AlGa2As3 [Imm2] was studied in HSEsol, where its computed lowest direct bandgap equals 1.667 eV.
Within TPSS, a 2D sheet of MoWS4 is found to have a CBM depth below vacuum of 4.16 eV.
Within PET-MAD-S 1.6 (machine-learned potential), SnPbCSe [R3m] (at 2 GPa) is found to have a mean atomic volume of 25.1 Å³/atom.
Within DFT (PBE), Fe2Co7Ni [P3m1] (+1.5% biaxial strain in the (0001) plane) is found to have an electronic density of states near the Fermi level (within about 0.2 eV) of 1.051 states/eV per atom, a spin polarization P close to the Fermi level of -66.90 %, a largest local magnetic moment (spin contribution) of 2.443 μB, an E_strain of 6.199 meV/atom and a mean biaxial stress (tension positive) of 5.869 GPa.
Ru4Ge3Sn [R3] was studied in PET-OMat-S (machine-learned potential), where its C44 equals 62.17 GPa, its isotropic Poisson ratio (VRH) equals 0.324, its polycrystalline longitudinal sound velocity equals 4.915 km s⁻¹, its transverse acoustic velocity vT in polycrystalline form equals 2.509 km s⁻¹ and its Debye temperature from elastic wave velocities equals 336.4 K.
Within DFT (PBE), Hg4S2SeTe [R3m] is found to have a formation energy per atom of -0.13 eV atom⁻¹.
Within SevenNet-l3i5 (machine-learned potential), FeMnGe4 [I422] is found to have a mean atomic volume of 14.6 Å³/atom.
Within DFT (PBE), RhKRbF6 [F-43m] (+1.5% uniaxial strain along [001]) is found to have an electronic density of states near the Fermi level (within about 0.2 eV) of 0.801 states/eV per atom, a spin polarization P close to the Fermi level of -99.58 % and a largest local magnetic moment (spin contribution) of 0.678 μB.
Sn2W [P6222] was studied in DFT (PBE), where its incompressibility equals 130 GPa.
Within DFT (PBEsol), SiGe [Cm] (-3% biaxial strain in the (010) plane) is found to have a cell length a of 19.80 angstrom, a lattice constant b of 4.005 angstrom, a length of lattice vector c of 6.599 angstrom, a density of 4.068 g/cm^3, an average nearest-neighbor distance ⟨dNN⟩ of 2.352 angstrom and a distance from silicon to the closest atom in its first coordination shell of 2.318 angstrom.
Experiment gives HfSrO3 (cubic perovskite, Pm-3m) a band gap of 6.1 eV. HfSrO3 [Imma] was studied in PW91, where its computed electronic band gap equals 4.03 eV.
Experiment gives NiO (R-3m) a = 4.18 Å (NaCl type, rhombohedrally distorted) and a density of 6.79 g/cm³ (trigonal, 296 K, X-ray density). NiO [R-3m] was studied in DFT (PBEsol), where its cell length a equals 2.923 angstrom, its length of lattice vector c equals 7.089 angstrom, its density equals 7.093 g/cm^3 and its average nearest-neighbor distance ⟨dNN⟩ equals 2.060 angstrom.
Within DFT (PBE), Ti3SiO8 [C2/m] (+0.8% biaxial strain in the (001) plane) is found to have a mean atomic volume of 10.1 Å³/atom.
SbGaNAs [Pmm2] was studied in DFT (PBE), where its formation energy per atom equals 0.24 eV atom⁻¹.
Within DFT (PBEsol), CrHI [P63/mmc] is found to have an electronic density of states near the Fermi level (within about 0.2 eV) of 0.248 states/eV per atom, a spin polarization P close to the Fermi level of 100 % and a largest local magnetic moment (spin contribution) of 3.771 μB.
SnZrSe4 [P-4m2] (at 4 GPa) was studied in PET-OMAD-S (machine-learned potential), where its mean atomic volume equals 23.2 Å³/atom.
Within DFT (PBE), InScY2N4 [I4/mmm] (-2% biaxial strain in the (110) plane) is found to have an E_strain of 12.38 meV/atom and a mean biaxial stress (tension positive) of -7.472 GPa.
Within SevenNet-0 (machine-learned potential), Cu2CdCa3O6 [P2/m] (remark: without LO-TO splitting) is found to have a highest Γ-point phonon frequency of 757 1/cm.
CuNi2Co [P2/m] (-2.4% uniaxial strain along [010]) was studied in DFT (PBEsol), where its net magnetic moment μ equals 0.66 μB per atom.
As measured, GaP0.8As0.2 (alloy, F-43m) has a smallest direct gap of 2.44 eV (polycrystal, 1e+17 carriers per cm³, 300 K, electroreflectance). Ga5P4As [Cm] was studied in HSE06@PBE, where its computed lowest direct bandgap equals 2.365 eV.
Within DFT (PBEsol), Mo3WS7Se [P3m1] (+1% biaxial strain in the (0001) plane) is found to have an effective mass of electrons of 0.65 m_0.
Y3Sc3FeSb2 [Amm2] (+2% uniaxial strain along [010]) was studied in LAK, where its electronic density of states near the Fermi level (within about 0.2 eV) equals 0.901 states/eV per atom.
Experiment gives Hg2TeO3 (Pma2) at ambient pressure a volume of 19.69 Å³/atom (diffraction). Hg2TeO3 [Pma2] (at 2 GPa) was studied in PBE+D3(BJ), where its mean atomic volume equals 17.8 Å³/atom.
Within DFT (PBE), WC-type WN is found to have a Fermi velocity averaged over the Fermi surface of 6.974 10⁵ m/s.